Simulation summary

ScAuSnS4 (Imma) / PBEsol / crystallographic density Dx: 5.414 g/cm^3 / average distance from each atom to its closest neighbor: 2.472 angstrom / a: 7.444 angstrom / lattice parameter b: 7.566 angstrom / unit cell dimension c: 10.65 angstrom / average distance from Au to its 4 nearest neighbors: 2.438 angstrom
PbSiGe3O9 (P-6c2) / r²SCAN / crystallographic density Dx: 5.354 g/cm^3 / average distance from each atom to its closest neighbor: 1.812 angstrom / a: 6.590 angstrom / unit cell dimension c: 9.849 angstrom / average distance from Si to its 4 nearest neighbors: 1.783 angstrom / average distance from Ge to its 4 nearest neighbors: 1.747 angstrom
V6AlSn intermetallic (Pm-3) / r²SCAN / crystallographic density Dx: 6.526 g/cm^3 / average distance from each atom to its closest neighbor: 2.378 angstrom / average distance from Sn to its 12 nearest neighbors: 2.755 angstrom / average distance from Al to its 12 nearest neighbors: 2.681 angstrom
Ag6InAu intermetallic (Pmm2) / r²SCAN / crystallographic density Dx: 11.18 g/cm^3 / average distance from each atom to its closest neighbor: 2.902 angstrom / average distance from In to its 12 nearest neighbors: 2.938 angstrom / average distance from Au to its 12 nearest neighbors: 2.925 angstrom
Ca2Ru4B2SnSi3 (I4mm) / r²SCAN / crystallographic density Dx: 6.220 g/cm^3 / average distance from each atom to its closest neighbor: 2.338 angstrom / a: 5.849 angstrom / unit cell dimension c: 11.07 angstrom / average distance from Si to its 5 nearest neighbors: 2.514 angstrom / average distance from Sn to its 5 nearest neighbors: 2.665 angstrom
Cd3Hg3S2Se4 (P1) / r²SCAN / crystallographic density Dx: 6.503 g/cm^3 / average distance from each atom to its closest neighbor: 2.594 angstrom / a: 7.440 angstrom / lattice parameter b: 7.444 angstrom / unit cell dimension c: 7.444 angstrom / average distance from Cd to its 4 nearest neighbors: 2.616 angstrom
Zn2Hg2SeTe2S (P1) / PBEsol / crystallographic density Dx: 6.825 g/cm^3 / average distance from each atom to its closest neighbor: 2.498 angstrom / a: 8.173 angstrom / lattice parameter b: 8.183 angstrom / unit cell dimension c: 8.494 angstrom / average distance from Zn to its 4 nearest neighbors: 2.519 angstrom
SnSi3S6 (R3) / rev-vdW-DF2 / crystallographic density Dx: 3.075 g/cm^3 / average distance from each atom to its closest neighbor: 2.335 angstrom / a: 5.955 angstrom / unit cell dimension c: 20.85 angstrom / average distance from Si to its 3 nearest neighbors: 2.289 angstrom / average distance from Sn to its 3 nearest neighbors: 2.674 angstrom
MgZnS2 (magnesium zinc sulfide) (Cm) / HSE06 / crystallographic density Dx: 3.001 g/cm^3 / average distance from each atom to its closest neighbor: 2.376 angstrom / a: 12.75 angstrom / lattice parameter b: 7.849 angstrom / unit cell dimension c: 9.321 angstrom / interaxial angle β in the conventional cell: 133.1 deg
HfZrSi4 (P-1) / r²SCAN / crystallographic density Dx: 6.421 g/cm^3 / average distance from each atom to its closest neighbor: 2.557 angstrom / a: 5.181 angstrom / lattice parameter b: 5.181 angstrom / unit cell dimension c: 7.587 angstrom / average distance from Hf to its 10 nearest neighbors: 2.796 angstrom
TaNb3Pt4Si4 (tantalum niobium platinum silicide) (Pm) / r²SCAN / crystallographic density Dx: 12.34 g/cm^3 / average distance from each atom to its closest neighbor: 2.482 angstrom / a: 6.457 angstrom / lattice parameter b: 3.816 angstrom / unit cell dimension c: 7.387 angstrom / interaxial angle β in the conventional cell: 90.03 deg
Ni2Co3RuSi4 (P2/m) / r²SCAN / crystallographic density Dx: 7.078 g/cm^3 / average distance from each atom to its closest neighbor: 2.311 angstrom / a: 4.988 angstrom / lattice parameter b: 3.689 angstrom / unit cell dimension c: 6.473 angstrom / interaxial angle β in the conventional cell: 90.54 deg
Ca4Cu3AgTe4F4 (I-42m) / r²SCAN / crystallographic density Dx: 5.588 g/cm^3 / average distance from each atom to its closest neighbor: 2.525 angstrom / a: 5.795 angstrom / unit cell dimension c: 18.50 angstrom / average distance from Cu to its 8 nearest neighbors: 2.793 angstrom / average distance from Ag to its 8 nearest neighbors: 2.837 angstrom
Lu2HfIn5 (Cmmm) / r²SCAN / crystallographic density Dx: 9.818 g/cm^3 / average distance from each atom to its closest neighbor: 3.126 angstrom / a: 9.037 angstrom / lattice parameter b: 9.118 angstrom / unit cell dimension c: 4.526 angstrom / average distance from Lu to its 12 nearest neighbors: 3.210 angstrom
BaEu3H4Cl4 (I4mm) / PBEsol / crystallographic density Dx: 5.464 g/cm^3 / average distance from each atom to its closest neighbor: 2.610 angstrom / a: 5.721 angstrom / unit cell dimension c: 13.72 angstrom / average distance from Eu to its 4 nearest neighbors: 2.415 angstrom / average distance from Ba to its 4 nearest neighbors: 2.585 angstrom
Mn7CrCo4Ge4 (manganese chromium cobalt germanide) (P-43m) / PBEsol (remark: doubtful) / crystallographic density Dx: 8.815 g/cm^3 / average distance from each atom to its closest neighbor: 2.431 angstrom / a: 5.661 angstrom / average distance from Cr to its 8 nearest neighbors: 2.456 angstrom / average distance from Mn to its 8 nearest neighbors: 2.450 angstrom
BaCo2O3 (barium cobalt oxide) (P2/m) / r²SCAN / crystallographic density Dx: 5.707 g/cm^3 / average distance from each atom to its closest neighbor: 1.987 angstrom / average distance from Ba to its 8 nearest neighbors: 2.814 angstrom
TiHf3Se8 (P2/m) / r2SCAN+D3(BJ) / crystallographic density Dx: 6.918 g/cm^3 / average distance from each atom to its closest neighbor: 2.623 angstrom / a: 6.405 angstrom / lattice parameter b: 3.701 angstrom / unit cell dimension c: 12.30 angstrom / interaxial angle β in the conventional cell: 90.02 deg
Zn2Sn2PBi2Sb (P1) / PBEsol / crystallographic density Dx: 6.513 g/cm^3 / average distance from each atom to its closest neighbor: 2.525 angstrom / a: 6.192 angstrom / lattice parameter b: 6.231 angstrom / unit cell dimension c: 7.573 angstrom / average distance from Sb to its 4 nearest neighbors: 2.723 angstrom
Y4Co2NiGa intermetallic (Pmm2) / PBEsol / crystallographic density Dx: 6.231 g/cm^3 / average distance from each atom to its closest neighbor: 2.628 angstrom / a: 3.829 angstrom / lattice parameter b: 4.104 angstrom / unit cell dimension c: 10.21 angstrom / average distance from Co to its 2 nearest neighbors: 2.426 angstrom
SrAgF4 (strontium silver fluoride) (I4/mcm) / r²SCAN / crystallographic density Dx: 4.870 g/cm^3 / average distance from each atom to its closest neighbor: 2.165 angstrom / a: 5.774 angstrom / unit cell dimension c: 11.11 angstrom / average distance from Sr to its 8 nearest neighbors: 2.493 angstrom [measured: a = 5.73 Å (powder, Guinier X-ray diffraction)]
Cd3Hg5O8 (cadmium mercury oxide) (P1) / r2SCAN+D3(BJ) / crystallographic density Dx: 10.43 g/cm^3 / average distance from each atom to its closest neighbor: 2.121 angstrom / a: 6.107 angstrom / lattice parameter b: 6.145 angstrom / unit cell dimension c: 6.764 angstrom / average distance from Hg to its 2 nearest neighbors: 2.115 angstrom
Ga2Al2TeSeS2 (Pm) / HSE06+D3 / crystallographic density Dx: 3.816 g/cm^3 / average distance from each atom to its closest neighbor: 2.415 angstrom / average distance from Te to its 3 nearest neighbors: 2.603 angstrom / average distance from Se to its 3 nearest neighbors: 2.440 angstrom
Sc8Ir4ZnIn intermetallic (C2/m) / r²SCAN / crystallographic density Dx: 7.937 g/cm^3 / average distance from each atom to its closest neighbor: 2.728 angstrom / a: 14.96 angstrom / lattice parameter b: 4.628 angstrom / unit cell dimension c: 8.040 angstrom / interaxial angle β in the conventional cell: 100.3 deg
Y7LuC3N (R3m) / r²SCAN / crystallographic density Dx: 5.285 g/cm^3 / average distance from each atom to its closest neighbor: 2.446 angstrom / a: 7.149 angstrom / unit cell dimension c: 18.05 angstrom / average distance from Y to its 3 nearest neighbors: 2.470 angstrom / average distance from Lu to its 3 nearest neighbors: 2.417 angstrom
La8Pt2Se2Te3S (C2/m) / r²SCAN / crystallographic density Dx: 7.031 g/cm^3 / average distance from each atom to its closest neighbor: 3.035 angstrom / a: 12.45 angstrom / lattice parameter b: 12.65 angstrom / unit cell dimension c: 8.648 angstrom / interaxial angle β in the conventional cell: 134.0 deg
HfZrTiNi4AsP3 (Pm) / r²SCAN / crystallographic density Dx: 7.599 g/cm^3 / average distance from each atom to its closest neighbor: 2.378 angstrom / a: 6.132 angstrom / lattice parameter b: 3.651 angstrom / unit cell dimension c: 7.029 angstrom / interaxial angle β in the conventional cell: 90.37 deg
Hf3ZrCo4Ni4Zn4 (P-43m) / r²SCAN / crystallographic density Dx: 10.50 g/cm^3 / average distance from each atom to its closest neighbor: 2.588 angstrom / a: 5.990 angstrom / average distance from Zr to its 8 nearest neighbors: 2.606 angstrom / average distance from Hf to its 8 nearest neighbors: 2.590 angstrom
Ta4TiWMo10 (Cmmm) / r²SCAN / crystallographic density Dx: 12.31 g/cm^3 / average distance from each atom to its closest neighbor: 2.743 angstrom / average distance from Ti to its 8 nearest neighbors: 2.747 angstrom / average distance from W to its 8 nearest neighbors: 2.733 angstrom
Ti4Ru3 (R-3) / r²SCAN / crystallographic density Dx: 7.994 g/cm^3 / average distance from each atom to its closest neighbor: 2.641 angstrom / a: 11.57 angstrom / unit cell dimension c: 5.317 angstrom / average distance from Ru to its 8 nearest neighbors: 2.667 angstrom
RuCo2Rh3Al6 intermetallic (Pmm2) / r²SCAN / crystallographic density Dx: 7.573 g/cm^3 / average distance from each atom to its closest neighbor: 2.512 angstrom / a: 2.940 angstrom / lattice parameter b: 5.846 angstrom / unit cell dimension c: 8.798 angstrom / average distance from Rh to its 14 nearest neighbors: 2.725 angstrom
Ir4Sb4SeS3 (R3) / HSE06 / crystallographic density Dx: 10.60 g/cm^3 / average distance from each atom to its closest neighbor: 2.484 angstrom / a: 8.620 angstrom / unit cell dimension c: 10.46 angstrom / average distance from Se to its 4 nearest neighbors: 2.522 angstrom / average distance from S to its 4 nearest neighbors: 2.476 angstrom